Calculated properties

compound & symmetry & system & functional & calculated minimum direct energy gap [eV] & experimental value \\
\hline
cubic PbTiO$_{3}$ & Pm$\bar{3}$m & - & HSEsol & 2.664 & - \\
3R-MoS$_{2}$ & R3m & at 4 GPa & GW (G0W0 from PBE) & 2.234 & - \\
In$_{2}$GeSiO$_{7}$ & Cm & (010) biaxial strain, ε = +1.2% & PBE0@PBE & 4.630 & - \\
anatase TiO$_{2}$ & - & - & GW (G0W0 from PBEsol) & 4.054 & smallest direct gap 3.98 eV (anatase, experiment quoted from earlier work) \\
InPS$_{4}$ & I$\bar{4}$ & (001) biaxial strain, ε = -1% & PBE0@PBE & 4.260 & unstrained InPS4 (I-4): band gap 3.44 eV \\
ordered Sc$_{0.25}$In$_{0.75}$N & Pm$\bar{3}$m & - & DFT (LDA) & 0.745 & - \\
ordered Ba$_{0.5}$Ca$_{0.5}$SnO$_{3}$ & P4/mmm & cell parameters taken from BaCaTi$_{2}$O$_{6}$ & DFT-PBEsol & 3.734 & - \\
ordered Cd$_{0.5}$Zn$_{0.5}$Se & P3m1 & +3% shear, axes [1$\bar{1}$00] and [0001] & HSE06@PBE & 1.596 & unstrained Cd0.5Zn0.5Se (alloy, F-43m): band gap 2.1 eV (experimental value quoted from Adachi's 2009 compilation) \\
CsAg$_{3}$O$_{2}$ & P$\bar{3}$m1 & - & DFT-PBE & 1.442 & - \\
Li$_{2}$TaSbO$_{6}$ & R$\bar{3}$ & - & HSE06@PBE & 5.321 & - \\
Ta$_{2}$O$_{5}$ & Pmm2 & +2.25% shear, axes [001] and [100] & revPBE & 2.813 & unstrained Ta2O5 (Amm2): band gap 4.0 eV (powder, diffuse reflectance) \\
Ba$_{2}$TiSnO$_{6}$ & P4/mmm & (001) biaxial strain, ε = +1% & DFT-HSE06 & 3.152 & - \\